Simulation summary

AlTa$_2$O$_6$ (space group P4$_2$/mnm); r²SCAN; highest magnetic moment on any atom: 0.18 Bohr magnetons; spontaneous magnetization: 0.00 T; FM stabilisation energy against the most favourable competing order: -11 meV per magnetic atom
Ba$_5$CaP$_3$ (space group P31m); r²SCAN; highest magnetic moment on any atom: 0.03 Bohr magnetons; spontaneous magnetization: 0.00 T; absolute value of the spin polarization at E$_F$: 0.00 %
Sc$_2$CuN (space group R$\bar{3}$m); r²SCAN; highest magnetic moment on any atom: 0.12 Bohr magnetons; spontaneous magnetization: 0.00 T; absolute value of the spin polarization at E$_F$: 0.00 %; FM stabilisation energy against the most favourable competing order: -5 meV per magnetic atom
CaLaVMoO$_6$ (space group P2$_1$); r²SCAN; highest magnetic moment on any atom: 1.25 Bohr magnetons; spontaneous magnetization: 0.00 T; FM stabilisation energy against the most favourable competing order: -68 meV per magnetic atom
TiNbO$_2$ (space group R$\bar{3}$m); r²SCAN (remark: the magnetic order is undecided); highest magnetic moment on any atom: 0.08 Bohr magnetons; spontaneous magnetization: 0.03 T; absolute value of the spin polarization at E$_F$: 22 %; FM stabilisation energy against the most favourable competing order: 1 meV per magnetic atom
Cs5Co9CuAs10 (space group P4/n); r²SCAN (remark: the magnetic order is undecided); highest magnetic moment on any atom: 0.62 Bohr magnetons; spontaneous magnetization: 0.07 T; absolute value of the spin polarization at E$_F$: 53 %; FM stabilisation energy against the most favourable competing order: 0.0 meV per magnetic atom
Zn$_2$CoO$_3$ (space group Imm2); r²SCAN; highest magnetic moment on any atom: 2.38 Bohr magnetons; spontaneous magnetization: 0.00 T; FM stabilisation energy against the most favourable competing order: -28 meV per magnetic atom
LiV2O4 (space group Fd-3m); r²SCAN; highest magnetic moment on any atom: 1.17 Bohr magnetons; spontaneous magnetization: 0.51 T; absolute value of the spin polarization at E$_F$: 99 %; FM stabilisation energy against the most favourable competing order: 8 meV per magnetic atom
WO$_2$ (tungsten dioxide) (space group Fm$\bar{3}$m); r2SCAN+U; highest magnetic moment on any atom: 1.14 Bohr magnetons; spontaneous magnetization: 0.77 T; FM stabilisation energy against the most favourable competing order: 31 meV per magnetic atom
CrWO$_4$ (space group P$\bar{1}$); HSE06; highest magnetic moment on any atom: 2.40 Bohr magnetons; spontaneous magnetization: 0.00 T; FM stabilisation energy against the most favourable competing order: -33 meV per magnetic atom
MnAl$_3$Sb$_3$Se (space group R3m); HSE06; highest magnetic moment on any atom: 4.48 Bohr magnetons; spontaneous magnetization: 0.00 T; FM stabilisation energy against the most favourable competing order: -49 meV per magnetic atom
LiCu$_2$O$_3$ (space group Cc); r²SCAN; highest magnetic moment on any atom: 0.49 Bohr magnetons; spontaneous magnetization: 0.00 T; FM stabilisation energy against the most favourable competing order: -62 meV per magnetic atom
CaMn$_2$Si$_2$ (space group I4/mmm); r²SCAN; highest magnetic moment on any atom: 3.48 Bohr magnetons; spontaneous magnetization: 0.00 T; absolute value of the spin polarization at E$_F$: 0.00 %; FM stabilisation energy against the most favourable competing order: -195 meV per magnetic atom
CuTa$_2$O$_6$ (copper(II) tantalate) (space group Immm); r2SCAN+U; highest magnetic moment on any atom: 0.70 Bohr magnetons; spontaneous magnetization: 0.00 T; FM stabilisation energy against the most favourable competing order: -5 meV per magnetic atom
LuV(BO$_3$)$_2$ (space group R$\bar{3}$); r²SCAN (remark: the magnetic order is undecided); highest magnetic moment on any atom: 1.58 Bohr magnetons; spontaneous magnetization: 0.23 T; FM stabilisation energy against the most favourable competing order: 0.0 meV per magnetic atom
Mn$_2$AlB$_4$ (space group Immm); r²SCAN; highest magnetic moment on any atom: 2.37 Bohr magnetons; spontaneous magnetization: 0.00 T; absolute value of the spin polarization at E$_F$: 0.00 %; FM stabilisation energy against the most favourable competing order: -34 meV per magnetic atom
Nb2VB6 (space group R-3m); r²SCAN; highest magnetic moment on any atom: 1.04 Bohr magnetons; spontaneous magnetization: 0.00 T; absolute value of the spin polarization at E$_F$: 0.00 %; FM stabilisation energy against the most favourable competing order: -36.9 meV per magnetic atom
Ca$_2$FeOsO$_6$ (space group P2$_1$/c); r2SCAN+U; highest magnetic moment on any atom: 3.87 Bohr magnetons; spontaneous magnetization: 0.00 T; FM stabilisation energy against the most favourable competing order: -239.1 meV per magnetic atom
Ti$_2$Ta$_3$V$_3$O$_{16}$ (space group P1); r²SCAN (remark: the magnetic order is undecided); highest magnetic moment on any atom: 1.50 Bohr magnetons; spontaneous magnetization: 0.00 T; FM stabilisation energy against the most favourable competing order: -4 meV per magnetic atom
Th$_2$Ti$_2$O$_7$ (space group Fd$\bar{3}$m); r2SCAN+U; highest magnetic moment on any atom: 0.72 Bohr magnetons; spontaneous magnetization: 0.00 T; FM stabilisation energy against the most favourable competing order: -13 meV per magnetic atom
MnOs$_3$Al$_2$ (space group P$\bar{3}$m1); r²SCAN; highest magnetic moment on any atom: 2.80 Bohr magnetons; spontaneous magnetization: 0.00 T; absolute value of the spin polarization at E$_F$: 0.00 %; FM stabilisation energy against the most favourable competing order: -57 meV per magnetic atom
GdScWO$_6$ (space group Pna2$_1$); HSE06 (remark: the magnetic order is undecided); highest magnetic moment on any atom: 6.89 Bohr magnetons; spontaneous magnetization: 0.00 T; FM stabilisation energy against the most favourable competing order: 0.0 meV per magnetic atom
Li$_2$FeCoAs$_2$ (space group P$\bar{4}$m2); r²SCAN; highest magnetic moment on any atom: 2.88 Bohr magnetons; spontaneous magnetization: 0.00 T; absolute value of the spin polarization at E$_F$: 0.00 %; FM stabilisation energy against the most favourable competing order: -52 meV per magnetic atom
Ruddlesden-Popper dicalcium manganate (space group I4$_1$/acd); r2SCAN+U; highest magnetic moment on any atom: 2.49 Bohr magnetons; spontaneous magnetization: 0.00 T; FM stabilisation energy against the most favourable competing order: -34 meV per magnetic atom [measured: ordered moment 2.6 μB (for Mn, 1.5 K, neutron powder diffraction)]
Mg2VO3 (space group P-3m1); r2SCAN+U; highest magnetic moment on any atom: 2.18 Bohr magnetons; spontaneous magnetization: 0.00 T; FM stabilisation energy against the most favourable competing order: -272 meV per magnetic atom
PbBiFeTiO$_6$ (space group Pc); r2SCAN+U; highest magnetic moment on any atom: 3.93 Bohr magnetons; spontaneous magnetization: 0.00 T; FM stabilisation energy against the most favourable competing order: -87.1 meV per magnetic atom
Li$_3$SrN$_3$ (space group P1); r²SCAN; highest magnetic moment on any atom: 0.33 Bohr magnetons
EuTa$_2$WS$_6$ (space group Amm2); r²SCAN (remark: the magnetic order is undecided); highest magnetic moment on any atom: 6.81 Bohr magnetons; spontaneous magnetization: 0.39 T; FM stabilisation energy against the most favourable competing order: 0.0 meV per magnetic atom
Ba$_4$Ir$_6$O$_{19}$ (space group I23); r²SCAN; highest magnetic moment on any atom: 0.43 Bohr magnetons; spontaneous magnetization: 0.00 T; absolute value of the spin polarization at E$_F$: 0.00 %; FM stabilisation energy against the most favourable competing order: -8 meV per magnetic atom
MnGeO$_4$ (space group P2$_1$/c); r²SCAN; highest magnetic moment on any atom: 2.46 Bohr magnetons; spontaneous magnetization: 0.00 T; FM stabilisation energy against the most favourable competing order: -33 meV per magnetic atom
CuFe$_4$Au$_3$O$_8$ (space group R$\bar{3}$m); r2SCAN+U (remark: the magnetic order is undecided); highest magnetic moment on any atom: 3.98 Bohr magnetons; spontaneous magnetization: 0.60 T; FM stabilisation energy against the most favourable competing order: -9 meV per magnetic atom
MnFe$_2$O$_5$ (space group C2/c); r2SCAN+U; highest magnetic moment on any atom: 3.85 Bohr magnetons; spontaneous magnetization: 0.00 T; FM stabilisation energy against the most favourable competing order: -122 meV per magnetic atom